{"compound": "Bi2Te2S", "space_group": "P-3m1", "method": "rev-vdW-DF2", "formation energy per atom [eV/atom]": -0.30}
{"compound": "MgNi26Pd2In8Ga3N8", "space_group": "Pm", "method": "DFT (r2SCAN)", "theoretical density [g/cm³]": 8.79, "E_hull (compound itself excluded from the hull) [meV/atom]": 95, "cohesive energy Ec [eV/atom]": 4.25, "density of states at the Fermi level [per eV per atom]": 0.31}
{"compound": "CuSc₂SbTe₂", "space_group": "P2/m", "method": "r2SCAN+rVV10", "V/N [A^3/atom]": 25.1}
{"compound": "TaAu12", "space_group": "Im-3", "system": "(211) surface", "method": "DFT (r2SCAN)", "specific surface energy [J m-2]": 1.01}
{"compound": "Hf3FeSi3", "space_group": "Cmcm", "method": "DFT (r2SCAN)", "G [GPa]": 101, "elastic modulus (E) [GPa]": 250}
{"compound": "NiSi₃P₄", "space_group": "I-42m", "method": "DFT (r2SCAN)", "V/N [A^3/atom]": 17.3, "lab value": "volume 17.22 Å³/atom (diffraction)"}
{"compound": "V₆IrSn", "space_group": "Pm-3", "method": "DFT (r2SCAN)", "elongation of the equilibrium crystal shape": 1, "ECS flatness": 1, "percentage area of the main crystallographic form in the equilibrium habit [%]": 31, "Wulff-averaged surface energy [J m-2]": 2.45, "formation energy of a 5 nm nanoparticle [eV/atom]": -0.018, "sphericity (Wulff construction)": 0.97}
{"compound": "β-MoB", "space_group": "Cmcm", "method": "DFT (r2SCAN)", "elongation of the equilibrium crystal shape": 1.01, "ECS flatness": 1.05, "percentage area of the main crystallographic form in the equilibrium habit [%]": 58, "Wulff-averaged surface energy [J m-2]": 2.73, "formation energy of a 5 nm nanoparticle [eV/atom]": -0.287, "sphericity (Wulff construction)": 0.91}
{"compound": "Mg₂GeTe₄(311)", "space_group": "Fd-3m", "method": "r2SCAN+rVV10", "specific surface energy [J m-2]": 0.31}
{"compound": "Os₃As₂S₄", "space_group": "P2₁/c", "method": "r2SCANh", "V/N [A^3/atom]": 16.1}
{"compound": "tricopper germanide", "space_group": "P6₃/mmc", "method": "DFT (r2SCAN)", "G [GPa]": 49, "elastic modulus (E) [GPa]": 133}
{"compound": "Ti₅Si₃C", "space_group": "P6₃/mcm", "method": "DFT (r2SCAN)", "elongation of the equilibrium crystal shape": 1, "ECS flatness": 1.04, "percentage area of the main crystallographic form in the equilibrium habit [%]": 33, "Wulff-averaged surface energy [J m-2]": 2.21, "formation energy of a 5 nm nanoparticle [eV/atom]": -0.634, "sphericity (Wulff construction)": 0.96}
{"compound": "Ti₄Al₂ON(10-10)", "space_group": "P-3m1", "method": "DFT (r2SCAN)", "specific surface energy [J m-2]": 1.70}
{"compound": "K₃TlNbO₃F₃", "space_group": "I4mm", "method": "DFT (r2SCAN)", "electronic contribution to the dielectric constant from r2SCAN": 3.16}
{"compound": "trivanadium heptaoxide", "space_group": "P4/nmm", "method": "DFT (r2SCAN)", "theoretical density [g/cm³]": 3.81, "E_hull (compound itself excluded from the hull) [meV/atom]": 3, "cohesive energy Ec [eV/atom]": 5.92, "density of states at the Fermi level [per eV per atom]": 0.07, "lab value": "V3O7 (C2/c): density 3.61 g/cm³"}
{"compound": "SrMnGe", "space_group": "P4/nmm", "method": "r2SCAN+rVV10", "formation energy per atom [eV/atom]": -0.58}